DFT results

Within PBE+D3(BJ), WMo3S8 (tungsten molybdenum sulfide) in Pmm2 (+5.4% [100]/[010] shear strain) is found to have a static k value of 12.6.

Within PBEsol, Ga2Al2SnO8 (gallium aluminum tin oxide) in C2/m is found to have a theoretical Eg of 2.89 eV.

Within PBE, Sc2AlN3 in I4/mmm (-1.2% biaxial strain in the (110) plane) is found to have an out-of-plane strain normal to (110) of 0.774 %.

Gd3Pt4Al2Ge2 in Cmcm was studied in PBE+U, where its enthalpy of formation equals -0.88 eV per atom.

Within PBEsol, Ge3Si3N8 in Pm ((010) biaxial strain, ε = +1.6%) is found to have a distance from germanium to the furthest atom in its first coordination sphere of 1.875 Å and an out-of-plane strain normal to (010) of -0.648 %.

MgCrO4 (magnesium chromium oxide) in Cmcm (-1% uniaxial deformation along [001]) was studied in PBEsol, where its orientationally averaged effective hole mass (harmonic average) equals 2.018 m₀, its strain energy per atom equals 0.431 meV atom⁻¹ and its uniaxial stress (+ tensile, − compressive) equals -0.845 GPa.

A nanosheet of VNi3Te8 (vanadium nickel telluride) (+2.25% equibiaxial in-plane strain) was studied in PBEsol, where its mean nearest-neighbour distance equals 2.557 Å, its distance between the outermost atomic planes equals 3.237 Å, its minimum distance from Ni to its nearest neighbors equals 2.525 Å and its distance from nickel to the furthest atom in its first coordination sphere equals 2.585 Å.

Within PET-OMat-S (machine-learned potential), the Au-Cu-Bi compound AuCuBi in P4/nmm (remark: doubtful: it relaxed to a cell whose proportions differ from the given one's by over 8%) is found to have an enthalpy of formation of 0.06 eV per atom.

Within HSE06@PBE, Ta2Nb4O15 in Cm is found to have a theoretical direct band gap of 4.743 eV.

Within GLLB-SC, SnSi3C4 in P3m1 (under biaxial strain of +3% in the (0001) plane, other dimensions fixed) is found to have a theoretical direct band gap of 3.617 eV.

TiVSi2 (titanium vanadium silicide) in Pmm2 was studied in r2SCAN, where its volume equals 13.6 A^3/atom.

Within PBEsol, rutile SnO2 in P4_2/mnm is found to have a volume of 12.2 A^3/atom. Experiment gives it a volume of 11.92 Å³/atom (diffraction).